Within r2SCAN+rVV10, aluminum at the molybdenum position in hexagonal MoTe<sub>2</sub> (1 in every 8 substituted) is found to have a cell length a of 3.585 Å, a c-axis lattice parameter of 14.11 Å, a ⟨d⟩ from the doped site to its 6 NNs of 2.784 Å and a relative variation of the volume per atom of 1.927 %.
SrCu<sub>4</sub>As<sub>2</sub> [P4<sub>2</sub>/mnm] was studied in r²SCAN, where its cell length a equals 7.632 Å and its c-axis lattice parameter equals 3.923 Å.
Mg<sub>2</sub>HgZn<sub>2</sub>S<sub>5</sub> [Cm] was studied in PBEsol, where its cell length a equals 6.821 Å, its length of lattice vector b equals 3.939 Å and its c-axis lattice parameter equals 16.34 Å.
Hf3Ti2N5 [I4/mmm] was studied in r²SCAN, where its cell length a equals 3.131 Å and its c-axis lattice parameter equals 22.21 Å.
Within r²SCAN, sulfur at the arsenic position (site 3 of 3) in Al<sub>6</sub>P<sub>2</sub>As<sub>3</sub>Sb [P3m1] (1 in every 9 substituted) is found to have a cell length a of 4.012 Å, a c-axis lattice parameter of 19.77 Å, a ⟨d⟩ from the doped site to its 4 NNs of 2.456 Å and a relative variation of the volume per atom of -0.498 %.
Tin at the aluminum position in Zr<sub>3</sub>In<sub>2</sub>Al [P4/mmm] (1 in every 4 substituted) was studied in r²SCAN, where its cell length a equals 3.112 Å, its c-axis lattice parameter equals 13.17 Å, its ⟨d⟩ from the doped site to its 12 NNs equals 3.052 Å and its relative variation of the volume per atom equals 1.060 %.
Within r²SCAN, iron at the titanium position (site 4 of 7) in HfTi<sub>7</sub>C<sub>4</sub>N<sub>4</sub> [R3m] (doped with 4.76% iron) is found to have a cell length a of 3.061 Å, a c-axis lattice parameter of 59.80 Å, a ⟨d⟩ from the doped site to its 6 NNs of 2.194 Å and a relative variation of the volume per atom of 0.072 %.
Experiment gives TiS3 (P21/m) a = 4.973, b = 3.405, c = 8.815 Å (powder XRD at room temperature, on the paper's own axes). TiS<sub>3</sub> [P2<sub>1</sub>/m] was studied in r2SCAN+D3(BJ), where its cell length a equals 4.976 Å, its length of lattice vector b equals 3.398 Å and its c-axis lattice parameter equals 8.763 Å.
Si<sub>5</sub>CGe<sub>4</sub> [P1] was studied in r²SCAN, where its cell length a equals 3.741 Å, its length of lattice vector b equals 5.318 Å and its c-axis lattice parameter equals 10.01 Å.
In experiments on CuC4NH3I (P-1), a = 4.311, b = 7.751, c = 9.098 Å (single crystal, 294 K, single-crystal X-ray diffraction, on the paper's own axes). CuC<sub>4</sub>NH<sub>3</sub>I [P-1] was studied in r2SCAN+D3(BJ), where its cell length a equals 4.230 Å, its length of lattice vector b equals 7.500 Å and its c-axis lattice parameter equals 8.935 Å.
Hafnium at the titanium position in geikielite (MgTiO<sub>3</sub>) (doped with 25% hafnium) was studied in HSE06, where its cell length a equals 5.111 Å, its c-axis lattice parameter equals 13.92 Å, its ⟨d⟩ from the doped site to its 6 NNs equals 2.078 Å and its relative variation of the volume per atom equals 3.131 %.
A (100) film of La2Pd2Sn (about 12 Å thick (on the ordered crystal's own axes)) was studied in PBEsol, where its cell length a equals 3.906 Å, its length of lattice vector b equals 7.806 Å, its mean NN distance equals 2.884 Å and its distance between the outermost atomic planes equals 10.20 Å.